First-principles data

Measurements on Zr5Sn3 (P63/mcm) find a formation enthalpy of -569.6 kJ/mol (direct synthesis calorimetry). With revPBE+D3, we obtain for Zr5Sn3 (P63/mcm) a formation energy of -0.64 eV atom⁻¹. Calculations on half-Heusler HfCoSb (F-43m) with r2SCAN, corrected for spin-orbit coupling yield a calculated band gap of 1.27 eV.